First-principles data

Task: estimate the rigid-ion Morse (force field) result for ZrTiO4 (space group P2/c) (-1.2% biaxial strain in the (001) plane).
Answer: atomic volume 12.8 Å^3/atom

Task: estimate the r2SCAN meta-GGA result for CdZn3Se2Te2 (space group Pm) (+2.4% biaxial strain in the (001) plane, other dimensions held).
Answer: calculated bandgap 1.00 eV

Task: estimate the r2SCAN meta-GGA result for Zr3GeO8 (space group Pmmm) (+3% uniaxial strain along [010]).
Answer: lattice parameter along the a axis 3.139 Å, b 6.916 Å, lattice parameter c 6.823 Å, crystallographic density Dx 5.318 g/cm3, ⟨dNN⟩ 2.040 Å and shortest Zr–neighbor distance in the first coordination shell 2.063 Å

Q: What does DFT (PBE) give for CrRuO₃ (space group R3c) (remark: not the ground state)?
A: The largest local magnetic moment (spin contribution) is 2.301 μB.

Task: estimate the DFT (PBEsol) result for ZrTaC₂ (space group R-3m).
Answer: lattice parameter along the a axis 3.211 Å, lattice parameter c 15.81 Å, crystallographic density Dx 10.45 g/cm3 and ⟨dNN⟩ 2.254 Å

Q: What does DFT-LDA give for cubic tripotassium antimonide (at 3 GPa)?
A: The average electron effective mass is 0.16 m₀.

Task: estimate the DFT (PBEsol) result for K2Be2AsSb (space group P-6m2).
Answer: formation energy from the elements -0.26 eV per atom

Task: estimate the PBE+U result for Gd₉W₃MoP (space group P6₃/mmc).
Answer: atomic volume 25.7 Å^3/atom

Q: What does AM05 give for Cu₂Cd₂N (space group P4/mmm) (at 6 GPa)?
A: The electronic density of states near the Fermi level (within about 0.2 eV) is 0.356 states/eV per atom.

Task: estimate the DFT (PBE) result for alpha-cristobalite germanium(IV) oxide (space group P4₁2₁2).
Answer: average electron effective mass 0.47 m₀

Task: estimate the DFT-LDA result for InScN₂ (space group P3m1).
Answer: Hill shear modulus 46.50 GPa, Young's modulus (Voigt–Reuss–Hill average) 125.8 GPa, stiffness matrix element C11 232.5 GPa, stiffness matrix element C12 131.6 GPa and stiffness matrix element C13 112.5 GPa

Q: What does rSCAN give for Hf4TiC2N3 (space group R3m) (+0.75% uniaxial strain along [0001])?
A: The electronic density of states near the Fermi level (within about 0.2 eV) is 0.248 states/eV per atom.

Q: What does DFT (PBE) give for a sheet of HfTiS4?
A: The lattice parameter along the a axis is 3.544 Å, the b is 6.132 Å, the ⟨dNN⟩ is 2.470 Å, the thickness excluding van der Waals radii is 2.906 Å, the shortest Hf–neighbor distance in the first coordination shell is 2.537 Å and the longest Hf bond length in the first coordination shell is 2.539 Å.

Q: What does DFT (PBEsol) give for ZnO (zinc monoxide) (space group P4₂/mnm) (+3% biaxial (001) strain at constant perpendicular cell length) (remark: doubtful)?
A: The static dielectric constant κ is 11.2.
Measurements on unstrained ZnO (wurtzite, P63mc) find a static permittivity of 8.5 (298 K).

Task: estimate the MACE-MPA-0 (machine-learned potential) result for HfSi (space group Cmmm) (remark: without LO-TO splitting).
Answer: highest-frequency Γ mode without LO–TO splitting 307 1/cm

Task: estimate the rSCAN result for ZrNbN₂ (space group R-3m) (remark: doubtful: it includes the strain energy of another functional's geometry).
Answer: formation energy from the elements -1.57 eV per atom

Task: estimate the RPBE result for HgZnSeTe (space group R3m).
Answer: softest optical mode frequency at q = 0 (negative if unstable) 18.63 1/cm

Task: estimate the DFT (PBEsol) result for GeSnSi₄N₈ (space group P1) (under uniaxial strain of +2.4% in the [100] direction) (remark: doubtful).
Answer: hole effective mass (harmonic mean over directions) 1.335 m₀

Task: estimate the DFT (PBE) result for HfZrCN (space group Pmn2₁).
Answer: crystallographic density Dx 9.888 g/cm3 and ⟨dNN⟩ 2.296 Å

Q: What does DFT (PBE) give for CdMnS₂ (space group C2/m) (+2% (001) biaxial strain)?
A: The lattice parameter along the a axis is 6.656 Å, the b is 3.826 Å, the lattice parameter c is 6.182 Å, the crystallographic density Dx is 4.883 g/cm3, the ⟨dNN⟩ is 2.659 Å and the shortest Cd–neighbor distance in the first coordination shell is 2.768 Å.

Q: What does r2SCAN meta-GGA give for zinc-blende CdTe (space group F-43m) (-1.6% uniaxial strain along [001]) (remark: without LO-TO splitting)?
A: The highest-frequency Γ mode without LO–TO splitting is 137 1/cm.
Measurements on unstrained CdTe (F-43m) find a highest zone-centre phonon of 141 cm⁻¹ (Raman scattering).

Q: What does PET-OMat-S (machine-learned potential) give for NbTi₃O₈ (space group C2/m) (-1% (001) biaxial strain)?
A: The atomic volume is 11.0 Å^3/atom.

Task: estimate the PBE+D3(BJ) result for 1T-PtSe2 (space group P-3m1) (+0.5% biaxial strain in the (0001) plane).
Answer: atomic volume 19.8 Å^3/atom
In experiments on unstrained PtSe2 (P-3m1), the volume is 20.18 Å³/atom (diffraction).

Task: estimate the PBE+U result for AgAlHf2O6 (space group P4/mmm) (remark: doubtful).
Answer: electronic density of states near the Fermi level (within about 0.2 eV) 0.168 states/eV per atom